| formula | symmetry | system | method | remark | result | measured |
|---|---|---|---|---|---|---|
| ZrBaN2 | P4/nmm | - | DFT (r2SCAN) | - | ΔEf -1.53 eV per atom | - |
| SrFeTeO6 | C2 | - | r²SCAN+U | - | ρ 4.93 g/cm^3; energy above the convex hull of competing phases 17 meV atom⁻¹ | - |
| LiCoFe4O8 | R3m | - | DFT (r2SCAN) | - | ΔEf -1.45 eV per atom | - |
| CsNaTa2O6 | Fm-3m | - | DFT (r2SCAN) | - | ρ 7.76 g/cm^3; energy above the convex hull of competing phases 156 meV atom⁻¹; cohesive energy 6.19 eV per atom | - |
| hexagonal GaNiMn | - | - | DFT (r2SCAN) | - | modulus of rigidity (G) 67 GPa; Young's modulus 174 GPa | - |
| Ta7Hf2C8O2 | R-3m | - | r²SCAN+rVV10 | - | ρ 13.25 g/cm^3; energy above the convex hull of competing phases 69 meV atom⁻¹; cohesive energy 8.52 eV per atom; density of states at the Fermi level 0.23 per eV per atom | - |
| LiAlH4 | I-4 | - | hybrid DFT (HSE06) | - | theoretical Eg (direct) 6.96 eV | - |
| UNa2F6 | Immm | - | DFT (r2SCAN) | - | largest atomic magnetic moment 1.67 μ_B; net magnetization 0.00 T; E(lowest non-FM order) − E(FM) -2 meV per magnetic atom | - |
| TiRaS3 | Cmc21 | start: r²SCAN | G0W0@r²SCAN | - | lowest direct QP gap from one-shot GW starting from r2SCAN 1.09 eV; ΔEg (direct minus fundamental, G0W0 from r²SCAN) 0.00 eV | - |
| ZnMnSb | R3m | - | DFT (r2SCAN) | - | net magnetic moment μ 0.00 μB per atom | - |
| Fe2O3 | C2/m | - | DFT (PBE) | - | ΔEf -1.27 eV per atom | Fe2O3 (trigonal, R-3c): formation enthalpy -822.2 kJ/mol (293 K) |
| V2TiB6 | P6/mmm | - | DFT (PBE) | - | ΔEf -0.85 eV per atom | - |
| AlCu2BSe4 | I-4 | - | hybrid DFT (HSE06) | - | theoretical band-gap energy 2.64 eV | - |
| CoZn2Cs3F9 | R-3m | - | r²SCAN+U | the magnetic order is undecided | largest atomic magnetic moment 2.63 μ_B; net magnetization 0.14 T; E(lowest non-FM order) − E(FM) 0.0 meV per magnetic atom | - |
| Sr2CrMoO6 | C2/m | - | r²SCAN+U | - | ρ 5.77 g/cm^3; energy above the convex hull of competing phases -8 meV atom⁻¹ | - |
| HgKAs | P63/mmc | - | HSEsol | - | mean atomic volume 29.3 A^3/atom | volume 29.24 Å³/atom (diffraction) |